DFT results

When Au2Be in I4/mmm is calculated with LDA, the bulk modulus is 183 GPa.

When CdCuTlSiS₄ in P3₁, trigonal is calculated with r²SCAN, the bulk modulus is 54 GPa.

When W₂HgSmO₈ in P-1, triclinic is calculated with r²SCAN+rVV10, the bulk modulus is 41 GPa.

We ran r²SCAN on Cs₉ScB₄O₁₂ in C2, monoclinic and found that its bulk modulus is 22 GPa.

We ran r²SCAN+rVV10 on rock salt LaAs in Fm-3m, cubic and found that its bulk modulus is 72 GPa. Experimentally, it has a bulk modulus of 92 GPa.

When La₂SbO in P4/nmm, tetragonal is calculated with r²SCAN+rVV10, the bulk modulus is 78 GPa.

We ran GGA-PBEsol on cubic Al₃Ti and found that its bulk modulus is 112 GPa. In the lab, Al3Ti (I4/mmm) shows a bulk modulus of 97 GPa (ultrasonic pulse echo).

When Sr9Y2O12 in Cmmm is calculated with r²SCAN+rVV10, the bulk modulus is 95 GPa.

When Al₇Ag₆O₁₂ in C2/m, monoclinic is calculated with r²SCAN, the bulk modulus is 156 GPa.

We ran r²SCAN on InMg₄AsSe₄ in R3m, rhombohedral and found that its bulk modulus is 51 GPa.

When CsIn2Sb2 in Immm is calculated with r²SCAN+rVV10, the bulk modulus is 21 GPa.

We ran r²SCAN+rVV10 on Be₂ZnTe₃ in I-4m2, tetragonal and found that its bulk modulus is 58 GPa.

When SnGeTeSe in R3m, rhombohedral is calculated with r²SCAN+rVV10, the bulk modulus is 36 GPa.

When BiAgP₂Se₆ in R3, rhombohedral is calculated with r²SCAN, the bulk modulus is 17 GPa.

We ran r²SCAN+rVV10 on Sb₂SiO₅ in C2/c, monoclinic and found that its bulk modulus is 70 GPa.

We ran r²SCAN+U on V₅Na₃O₁₂ in Ia-3d, cubic and found that its bulk modulus is 92 GPa.